DFT results

[evGW@r2SCAN] rhombohedral Al2In2P3Sb in R3m, rhombohedral, under biaxial strain of +2% in the (11-20) plane, other dimensions fixed: calculated minimum direct band gap = 1.142 eV
[DSH] ZnSiN2 in R3m, at 10 GPa: calculated minimum direct band gap = 2.591 eV
[TPSSh] monoclinic CdNaSe2Tl in C2/m, monoclinic: calculated minimum direct band gap = 1.527 eV
[LDA] cubic Cu2Se in Pn-3m, cubic: calculated minimum direct band gap = 1.418 eV [experiment: Cu2Se (fluorite, Fm-3m): band gap 1.2 eV (300 K, direct, uncertain)]
[vdW-DF2] Ba3Lu2S6 in I4/mmm: calculated minimum direct band gap = 1.540 eV
[HSE] rhombohedral AlAs5Ga2In2 in R3m, rhombohedral: calculated minimum direct band gap = 0.719 eV, directionally averaged hole effective mass (harmonic mean) = 0.130 m_0
[HSE] rhombohedral Al3In2P2Sb3 in R3m, rhombohedral, at 1 GPa: calculated minimum direct band gap = 0.507 eV
[BLYP] wurtzite MgTe, -1% [11-20] uniaxial strain: calculated minimum direct band gap = 2.257 eV [experiment: unstrained MgTe (β, wurtzite, P63mc): band gap 3.49 eV (direct)]
[ωB97X] trigonal MgMn2O8 in P-3m1, trigonal: calculated minimum direct band gap = 7.797 eV
[rSCAN] hexagonal AsKNaRb in P6_3mc, hexagonal: calculated minimum direct band gap = 0.456 eV
[r²SCAN] HgZn4Te5 in R3m, +1.5% uniaxial strain along [1-100]: calculated minimum direct band gap = 0.816 eV
[HSE] MgHg2Zn2Se5 in I-4m2: calculated minimum direct band gap = 1.094 eV
[DD-RSH-CAM] trigonal CN2O2Y2 in P-3m1, trigonal, under biaxial strain of +3% in the (0001) plane, other dimensions fixed: calculated minimum direct band gap = 6.024 eV
[SCAN+rVV10] monoclinic BrC3N in P2_1/m, monoclinic, at 2 GPa: calculated minimum direct band gap = 3.453 eV
[LDA] Ga3AlN4 in Amm2, +3% uniaxial strain along [001], other dimensions held: calculated minimum direct band gap = 2.104 eV [experiment: Ga3AlN4 (alloy, P63mc): band gap 3.95 eV (film, 106 nm, 300 K, spectroscopic ellipsometry)]
[GGA-PBEsol] orthorhombic AlAs3Ga3P in Pmm2, orthorhombic, uniaxial strain ∥ [010]: +1.5%, transverse dimensions constant: calculated minimum direct band gap = 0.790 eV
[r2SCAN+SOC] tetragonal BCuHg2S4 in I-4, tetragonal, -0.75% [100] uniaxial strain: calculated minimum direct band gap = 0.432 eV
[LDA] monoclinic In4O8Sn in C2/m, monoclinic: calculated minimum direct band gap = 1.011 eV
[r²SCAN] tetragonal ordered CdS0.2Te0.8 in I-4, tetragonal: calculated minimum direct band gap = 1.155 eV
[N12-SX] orthorhombic BaF6Ti in Cmme, orthorhombic, in the BaZrF6 lattice: calculated minimum direct band gap = 5.957 eV
[HSE] orthorhombic AgCl4K3 in Cmmm, orthorhombic: calculated minimum direct band gap = 4.657 eV
[LDA] beta-AsBiO4, under biaxial strain of -1.5% in the (110) plane, other dimensions fixed: calculated minimum direct band gap = 2.832 eV
[PBE0] cubic Ba2NbO6Tl in Fm-3m, cubic: calculated minimum direct band gap = 4.834 eV
[HSE] trigonal BaCl6LaNa in P3, trigonal: calculated minimum direct band gap = 6.154 eV